At the DFT-PBEsol level, vacancy-ordered double perovskite rubidium hexabromostannate(IV) [Fm-3m] shows an atomic volume of 33.3 Å^3/atom. At the SCAN level, orthorhombic NbW2MoSi8 (niobium tungsten molybdenum silicide) [Cmmm] shows an atomic volume of 13.6 Å^3/atom. According to DFT-PBE, tetragonal CaCuO2 (calcium copper oxide) [P4/mmm] ((001) in-plane biaxial strain of +3.6%) has an atomic volume of 12.9 Å^3/atom. At the DFT-PBE level, Si6Ge3CSn2 [Cm] (-1.5% biaxial strain in the (001) plane) shows an atomic volume of 21.1 Å^3/atom. At the SevenNet-l3i5 (machine-learned potential) level, monoclinic Ag2CuIn3Sn2 intermetallic [Pm] (remark: doubtful: it relaxed to a cell whose proportions differ from the given one's by over 8%) shows an atomic volume of 23.3 Å^3/atom. At the PET-OMat-S (machine-learned potential) level, monoclinic TaTi3Ge4Si4 [C2] shows an atomic volume of 15.3 Å^3/atom. At the GFN1-xTB (tight binding) level, tetragonal Ga2AlP3 (gallium aluminum phosphide) [I-4m2] shows an atomic volume of 22.1 Å^3/atom. According to DFT-r2SCAN, hexagonal LaCl3 [P63/m] (at 2 GPa) has an atomic volume of 25.5 Å^3/atom. At the DFT-PBEsol level, CoSbS [P213] (-2.4% biaxial strain in the (001) plane) shows an atomic volume of 15.3 Å^3/atom. In the lab, unstrained CoSbS (Pmn21) shows a volume of 17.15 Å³/atom (diffraction). At the GFN1-xTB (tight binding) level, PdNi7Si8 [Cm] (-3% biaxial strain in the (001) plane) (remark: doubtful: it relaxed to a cell whose proportions differ from the given one's by over 8%) shows an atomic volume of 13.9 Å^3/atom. According to Stillinger-Weber (force field), wurtzite cadmium(II) telluride ((0001) in-plane biaxial strain of +1%) has an atomic volume of 34.9 Å^3/atom. Experimentally, unstrained CdTe (F-43m) has a volume of 34.01 Å³/atom (diffraction). According to DFT-PBEsol, hexagonal NaRu3Si2 (sodium ruthenium silicide) [P6/mmm] has an atomic volume of 15.8 Å^3/atom. According to DFT (LDA), LaTaO4 [Cmc21] (+1% biaxial strain in the (001) plane) has an atomic volume of 13.3 Å^3/atom. In the lab, unstrained LaTaO4 (Cmc21) shows a volume of 13.72 Å³/atom (diffraction). At the optB88-vdW level, hexagonal NbReS2Se2 [P-6m2] ((0001) in-plane biaxial strain of -1.5%) shows an atomic volume of 20.1 Å^3/atom. According to MACE-MPA-0 (machine-learned potential), Cs2NaLaCl6 [P4/mmm] (at 8 GPa) has an atomic volume of 27.5 Å^3/atom. At the GFN1-xTB (tight binding) level, orthorhombic ordered GaP0.25As0.75 [Amm2] shows an atomic volume of 23.6 Å^3/atom. According to SevenNet-l3i5 (machine-learned potential), hexagonal Cu3S2Se [P-6m2] (-2.4% uniaxial strain parallel to [0001]) has an atomic volume of 17.8 Å^3/atom. According to PET-MAD-S 1.6 (machine-learned potential), trigonal SnGe2Te3 [P3m1] has an atomic volume of 29.7 Å^3/atom. According to DFT-PBE, orthorhombic HfTi2NbN4 (hafnium titanium niobium nitride) [Pmm2] has an atomic volume of 10.5 Å^3/atom. At the DFT-PBE level, Ge4C [I-4m2] shows an atomic volume of 18.6 Å^3/atom. At the GFN1-xTB (tight binding) level, trigonal GaB5N4As2 [P3m1] (8 GPa) shows an atomic volume of 9.8 Å^3/atom. According to DFT-PBEsol, cubic caesium silver antimony chloride ((001) in-plane biaxial strain of +3%) has an atomic volume of 30.6 Å^3/atom. Experimentally, unstrained Cs2AgSbCl6 (Fm-3m) has a volume of 30.32 Å³/atom (213 K, diffraction). At the DFT-PBE level, monoclinic GaAlO3 (gallium aluminum oxide) [Cm] ((010) in-plane biaxial strain of -3%) shows an atomic volume of 9.9 Å^3/atom. At the DFT-PBEsol level, hexagonal silicon(IV) oxide [P6222] shows an atomic volume of 13.8 Å^3/atom. When SiO2 (P6222) is measured, the volume is 13.23 Å³/atom (diffraction). At the PBE+D3(BJ) level, chalcopyrite cadmium silicon diarsenide shows an atomic volume of 23.8 Å^3/atom. At the DFT-r2SCAN level, tetragonal lead zirconate titanate 50/50 [P4mm] ((001) in-plane biaxial strain of -1.2%) shows an atomic volume of 13.7 Å^3/atom. At the PET-OMat-S (machine-learned potential) level, NiAs-type magnesium selenide shows an atomic volume of 21.0 Å^3/atom. At the CHGNet 0.3.0 (machine-learned potential) level, orthorhombic SrCo2O3 (strontium cobalt oxide) [Cmmm] ((010) in-plane biaxial strain of +1.6%) (remark: doubtful: it relaxed to a cell whose proportions differ from the given one's by over 8%) shows an atomic volume of 14.1 Å^3/atom. According to EAM (force field), rhombohedral Co3Pd2Ni2 intermetallic [R3m] ((0001) in-plane biaxial strain of +0.8%) has an atomic volume of 12.5 Å^3/atom. At the rev-vdW-DF2 level, trigonal Ta2W2Se5Te3 [P3m1] ((0001) in-plane biaxial strain of +4.5%) shows an atomic volume of 24.7 Å^3/atom. At the revPBE level, orthorhombic KCO2 [Pbam] shows an atomic volume of 15.9 Å^3/atom. When it is measured, the volume is 14.35 Å³/atom (diffraction). At the vdW-DF-C09 level, ZrPdS4 [P2/m] shows an atomic volume of 19.1 Å^3/atom.